Simulation summary

1. La3 Sn1 (Pm3̄m, #221): WC (remark: doubtful) average vF 3.215 10⁵ m/s
2. As1 C2 Hf4 In1 (P6̄m2, #187): hybrid DFT (HSE06) (remark: doubtful: it includes the strain energy of another functional's geometry) ΔEf -1.0 eV atom⁻¹
3. BaAl2SnO6 (P-3m1): SevenNet-0+D3(BJ) (machine-learned potential) ΔEf -2.4 eV atom⁻¹
4. S5 Sn1 Zn4 (I4/mmm, #139): TASK DOS near EF (about ±0.2 eV) 0.105 states/eV per atom
5. BaSr3SbBr5 (Imm2): PET-OMat-S+D3(BJ) (machine-learned potential) Debye temperature from elastic constants 173.1 K
6. Ag1 Ga2 Pd2 (P3̄m1, #164): hybrid DFT (HSE06) lowest zone-center optical phonon frequency (negative if imaginary) 77.60 cm⁻¹
7. Ga1 I5 Rb4 (I4, #79): DFT (r2SCAN) lattice parameter along the a axis 11.46 Å, lattice parameter c 7.344 Å, density ρ 3.603 g/cm³, nearest-neighbor distance averaged over all atoms 3.444 Å
8. Hf4 In1 Rh1 (P4/mmm, #123): PET-OMAD-S (machine-learned potential) V/N 20 Å3/atom
9. Be2 Mg1 S2 Se1 (Cc, #9), uniaxial [001] strain of +2.4%: DFT-PBEsol V/N 18 Å3/atom
10. FeB-type MnB (Pnma): optB88-vdW magnetic moment 0.9 μB/atom [experiment: saturation moment per atom 0.915 μB (FeB type)]
11. Ag2 B1 Ga1 Se4 (I4̄, #82): DFT (r2SCAN) V/N 22 Å3/atom
12. K3 Mo1 Na1 O8 W1 (P3m1, #156): DFT (r2SCAN) V/N 17 Å3/atom
13. InVO₄-III, +1.5% equibiaxial strain in (100): DFT (LDA) V/N 13 Å3/atom [experiment: unstrained InVO4 (Cmcm): volume 13.53 Å³/atom (diffraction)]
14. InAu2Sb (R-3m), +2.4% uniaxial strain along [1-100], other dimensions held: DFT-PBEsol (remark: without LO-TO splitting) highest phonon wavenumber at q = 0 (without LO–TO splitting) 120 cm⁻¹
15. Ba1 Mn2 O8 Sr2 (R3m, #160): PBEsol+DMFT computed VBM–CBM gap 1.5 eV
16. Co1 Fe1 Ge2 Sc1 (I4̄m2, #119), -2.25% equibiaxial strain in (001): DFT-PBEsol DOS near EF (about ±0.2 eV) 0.775 states/eV per atom, E_strained − E_unstrained 10.85 meV per atom, mean biaxial stress (tension positive) -5.002 GPa
17. Ba1 Ga2 In2 Mg4 Sr1 (Amm2, #38): PET-MAD-S 1.6 (machine-learned potential) Hill shear modulus 22.15 GPa, isotropic Young's modulus in the Voigt–Reuss–Hill (VRH) scheme 55.28 GPa, maximum phonon frequency at Γ (simulation cell) 226.4 cm⁻¹, enthalpy of mixing ΔH_mix from the I4mm end members BaMg₂InGa and SrMg₂InGa 4.554 meV per atom, Hill-averaged Poisson ratio 0.247, polycrystalline P-wave velocity 3.941 km s⁻¹
18. As1 Cd1 S1 Sc1 (R3m, #160): DFT-PBEsol Debye temperature from elastic constants 182.6 K
19. SnSi2Ge3 (P3m1), -1.5% biaxial strain in the (0001) plane: PET-OMat-S (machine-learned potential) E_strained − E_unstrained 4.761 meV per atom, mean biaxial stress (tension positive) -2.082 GPa
20. Ba1 O3 Ta1 (Pm3̄m, #221): AM05 DOS near EF (about ±0.4 eV) 0.229 states/eV per atom
21. ordered Cd₀.₈Hg₀.₂Te (I4̄, #82): DFT (r2SCAN) lattice parameter along the a axis 10.37 Å, lattice parameter c 6.560 Å, density ρ 6.061 g/cm³, nearest-neighbor distance averaged over all atoms 2.839 Å
22. Au2In3Sn (P-4m2): hybrid DFT (HSE06) DOS near EF (about ±0.2 eV) 0.327 states/eV per atom
23. ordered Si₀.₄Ge₀.₆ (Imma, #74): PET-OMAD-S (machine-learned potential) V/N 22 Å3/atom
24. B6 Y1 Zr2 (P6/mmm, #191): DFT (r2SCAN) resistivity ρ at 300 K 8 micro-ohm cm
25. hexagonal diamond Si (P6₃/mmc, #194), uniaxial [0001] strain of +1%, laterally clamped: modified Tersoff (force field) E_strained − E_unstrained 1.246 meV per atom, uniaxial stress σ (positive in tension) 1.982 GPa
26. SnGe4 (R3m), at 1.5 GPa: CHGNet 0.3.0 (machine-learned potential) (remark: doubtful: it relaxed to a cell whose proportions differ from the given one's by over 8%) V/N 25 Å3/atom
27. beta1-Cu3Al (Fm-3m): DFT (LDA) DOS near EF (about ±0.2 eV) 0.260 states/eV per atom, average vF 11.87 10⁵ m/s
28. ordered Hg₀.₆Zn₀.₄Te (I4̄m2, #119), uniaxial [001] strain of -2.4%: DFT (r2SCAN) lattice parameter along the a axis 4.552 Å, lattice parameter c 31.27 Å, density ρ 7.023 g/cm³, nearest-neighbor distance averaged over all atoms 2.732 Å, shortest bond length from Te to its first coordination sphere 2.673 Å, maximum first-shell bond length around tellurium 2.827 Å
29. Fr2KIBr2 (C2/m): DFT-PBEsol ΔEf -1.7 eV atom⁻¹
30. Os1 Si1 Zr1 (P6̄2m, #189), cell parameters taken from ZrOsGe: r2SCAN+SOC DOS near EF (about ±0.2 eV) 0.459 states/eV per atom
31. Mo2 S1 Se2 Te1 (Pm, #6), -2% equibiaxial strain in (001): HSE06+D3 computed lowest direct bandgap 1.718 eV, E_strained − E_unstrained 12.41 meV per atom, mean biaxial stress (tension positive) -4.825 GPa
32. C1 N3 Nb2 Zr2 (Cmmm, #65): MACE-MPA-0 (machine-learned potential) incompressibility 270 GPa